wurtzite InSb in P63mc
functional: PET-OMat-S+D3(BJ) (machine-learned potential)
remark: without LO-TO splitting
top zone-centre optical mode: 171 1/cm
lab value: InSb (zinc blende, F-43m): highest zone-centre phonon = 180 cm⁻¹ (Raman spectroscopy)

YScN$_{2}$ in No. 123, +1.8% shear deformation between [001] and [110]
functional: WC
remark: without LO-TO splitting
top zone-centre optical mode: 525 1/cm

fluorite-type CoSi2 in Fm-3m, -4.5% biaxial strain in the (001) plane
functional: LDA
remark: without LO-TO splitting
top zone-centre optical mode: 404 1/cm

Mg$_{3}$CuO$_{4}$ in No. 221
functional: SevenNet-0 (machine-learned potential)
remark: without LO-TO splitting
top zone-centre optical mode: 461 1/cm

HfTa$_{3}$C$_{4}$ in No. 47
functional: PET-OMat-S (machine-learned potential)
remark: without LO-TO splitting
top zone-centre optical mode: 662 1/cm

Ba$_{2}$TiRuO$_{6}$ in No. 123
functional: SevenNet-0 (machine-learned potential)
remark: without LO-TO splitting
top zone-centre optical mode: 608 1/cm

β-NiZn in No. 221
functional: PBEsol
remark: without LO-TO splitting
top zone-centre optical mode: 252 1/cm

K3ClI2 in P-3m1
functional: r2SCAN
remark: without LO-TO splitting
top zone-centre optical mode: 153 1/cm

NbSe2, sheet
functional: PBE
remark: without LO-TO splitting
top zone-centre optical mode: 284 1/cm

ZrZn in Pm-3m
functional: PBEsol
remark: without LO-TO splitting
top zone-centre optical mode: 181 1/cm

InGaN2 in P3m1, +1.5% biaxial strain in the (0001) plane
functional: PET-OMAD-S (machine-learned potential)
remark: without LO-TO splitting
top zone-centre optical mode: 623 1/cm

LiSbO$_{2}$ in No. 99, +1.6% strain along the [110] axis, no transverse cell relaxation
functional: rev-vdW-DF2
remark: without LO-TO splitting
top zone-centre optical mode: 512 1/cm

Pb3Si in P-4m2
functional: PBEsol
remark: without LO-TO splitting
top zone-centre optical mode: 265 1/cm

Mn2CO in R-3m
functional: PET-OMat-S (machine-learned potential)
remark: without LO-TO splitting
top zone-centre optical mode: 409 1/cm

rutile MgF$_{2}$, -1.5% biaxial strain parallel to (001)
functional: PBE
remark: without LO-TO splitting
top zone-centre optical mode: 513 1/cm
lab value: unstrained MgF2 (rutile, P42/mnm): highest zone-centre phonon = 511.2 cm⁻¹ (single crystal, 300 K, Raman spectroscopy)

SrNb$_{2}$O$_{6}$ in No. 123, +0.75% biaxial strain parallel to (001)
functional: PBEsol
remark: without LO-TO splitting
top zone-centre optical mode: 859 1/cm

GaAl$_{2}$PAs$_{2}$ in No. 119, biaxially strained by +3% in the (001) plane, cell otherwise fixed
functional: PBE
remark: without LO-TO splitting
top zone-centre optical mode: 377 1/cm

monoclinic NaOH, -1.5% strain applied along the [010] axis
functional: PET-OMAD-S (machine-learned potential)
remark: without LO-TO splitting
top zone-centre optical mode: 3669 1/cm

cubic PbTiO$_{3}$ in No. 221, initialized in Pm-3m symmetry
functional: PBEsol
remark: without LO-TO splitting
top zone-centre optical mode: 487 1/cm
lab value: PbTiO3 (tetragonal, P4mm): highest zone-centre phonon = 794 cm⁻¹ (single crystal, A1(LO3) mode, Raman)

PbGaSnH in No. 156
functional: MACE-MPA-0 (machine-learned potential)
remark: without LO-TO splitting
top zone-centre optical mode: 1265 1/cm

α-Ta2C in P-3m1, -1.2% biaxial strain in the (0001) plane
functional: PET-MAD-S 1.6 (machine-learned potential)
remark: without LO-TO splitting
top zone-centre optical mode: 614 1/cm

MoAsBr in No. 160, at 1 GPa
functional: PET-MAD-S 1.6+D3(BJ) (machine-learned potential)
remark: without LO-TO splitting
top zone-centre optical mode: 319 1/cm

cubic CrN
functional: PBEsol
remark: not the ground state; without LO-TO splitting
top zone-centre optical mode: 286 1/cm
lab value: CrN (Fm-3m): highest zone-centre phonon = 403 cm⁻¹ (film, 300 K, far-infrared ellipsometry)

hexagonal close-packed Al
functional: PBEsol
remark: without LO-TO splitting
top zone-centre optical mode: 320 1/cm

CdZnSe$_{2}$ in No. 160
functional: PET-MAD-S 1.6 (machine-learned potential)
remark: without LO-TO splitting
top zone-centre optical mode: 209 1/cm

Sn3SeTe2 in P-3m1, -2.25% biaxial strain in the (0001) plane
functional: PET-OMAD-S (machine-learned potential)
remark: without LO-TO splitting
top zone-centre optical mode: 136 1/cm

Sc$_{5}$In$_{2}$N$_{7}$ in No. 12
functional: SevenNet-0 (machine-learned potential)
remark: without LO-TO splitting
top zone-centre optical mode: 586 1/cm

InAlSb$_{2}$ in No. 115
functional: PBEsol+D3(BJ)
remark: without LO-TO splitting
top zone-centre optical mode: 318 1/cm

WTiSi$_{2}$ in No. 187
functional: MACE-MPA-0 (machine-learned potential)
remark: without LO-TO splitting
top zone-centre optical mode: 231 1/cm

Na2NiF6 in Fm-3m
functional: PBE
remark: without LO-TO splitting
top zone-centre optical mode: 635 1/cm

Cd$_{3}$S$_{2}$Se in No. 156, -1% biaxial strain parallel to (0001)
functional: PET-MAD-S 1.6+D3(BJ) (machine-learned potential)
remark: without LO-TO splitting
top zone-centre optical mode: 301 1/cm

B3 MgO, fixed ZnO cell
functional: PBE
remark: doubtful; without LO-TO splitting
top zone-centre optical mode: 471 1/cm
lab value: unstrained MgO (rocksalt, Fm-3m): highest zone-centre phonon = 396 cm⁻¹ (single crystal, 300 K, infrared spectroscopic ellipsometry)